{"compound": "CsHBr2", "space_group": "I4/mcm", "system": "[110]–[001] shear strain: +1.5%", "method": "DD-r²SCANH", "calculated lowest direct bandgap [eV]": 7.340}
{"compound": "C2H4P4", "space_group": "Cc", "method": "DFT (LDA)", "calculated lowest direct bandgap [eV]": 1.355}
{"compound": "C8H12S4", "space_group": "P-1", "system": "at a pressure of 3 GPa", "method": "mBEEF", "calculated lowest direct bandgap [eV]": 1.770}
{"compound": "CdGa2AsPO7", "space_group": "R3", "method": "DFT (r2SCAN)", "calculated lowest direct bandgap [eV]": 3.172}
{"compound": "Hf2SnS4Se2", "space_group": "P3m1", "system": "+0.75% equibiaxial strain in (0001)", "method": "HSE06+D3(BJ)", "calculated lowest direct bandgap [eV]": 2.147, "median optical transition energy E_med [eV]": 5.703}
{"compound": "Rb2PdH6", "space_group": "Fm-3m", "system": "-1% biaxial strain in the (001) plane", "method": "MGGAC", "calculated lowest direct bandgap [eV]": 4.245}
{"compound": "HgZnO2", "space_group": "R-3m", "system": "-2.4% biaxial strain in the (10-10) plane", "method": "M11-L", "remark": "doubtful: a label or description may not fit the structure that was computed", "calculated lowest direct bandgap [eV]": 1.468}
{"compound": "ZrPt2S6", "space_group": "C2/m", "system": "under uniaxial strain of -1.5% in the [010] direction", "method": "HSE06+D3", "calculated lowest direct bandgap [eV]": 1.950, "strain-induced change in total energy [meV atom⁻¹]": 2.524, "stress along the uniaxial loading direction (positive for tension) [GPa]": -2.596}
{"compound": "chalcopyrite CuInTe2", "system": "+1% equibiaxial strain in (001)", "method": "r²SCAN0", "calculated lowest direct bandgap [eV]": 1.808, "observed": "unstrained CuInTe2 (chalcopyrite, I-42d): band gap = 0.95 eV (298 K)"}
{"compound": "Y4SiO8", "space_group": "C2/m", "system": "at a pressure of 3 GPa", "method": "HSE06@PBE", "calculated lowest direct bandgap [eV]": 5.365}
{"compound": "rock-salt YN", "space_group": "Fm-3m", "system": "under uniaxial strain of +2% in the [001] direction", "method": "DFT-PBEsol", "remark": "doubtful: the gap is so narrow that the bands may be crossed or inverted", "calculated lowest direct bandgap [eV]": 0.434, "observed": "unstrained YN (Fm-3m): smallest direct gap = 1.45 eV (powder, optical absorption edge)"}
{"compound": "FeC6Sn2N6", "space_group": "P-3", "method": "SOGGA11", "calculated lowest direct bandgap [eV]": 3.768}